Simulation summary

CuPt-ordered AlAs$_{2}$Ga by AM05 -> volume 23.2 Å³/atom
millerite (NiS) (R3m), +1% biaxial strain in the (0001) plane by PET-MAD-S 1.6 (machine-learned potential) -> volume 13.8 Å³/atom [lab value: unstrained NiS (R3m): volume 13.96 Å³/atom (diffraction)]